4H-SiC in P63mc by PBE+D3(BJ) (remark: without LO-TO splitting) → top zone-centre optical mode 915 cm-1 [experimental value: SiC (3-layer polytype, F-43m): highest zone-centre phonon = 795 cm⁻¹ (Raman)]
Al4P2AsSb in Pmm2, No. 25, +3% strain along [001], no Poisson relaxation by SevenNet-0 (machine-learned potential) (remark: without LO-TO splitting) → top zone-centre optical mode 361 cm-1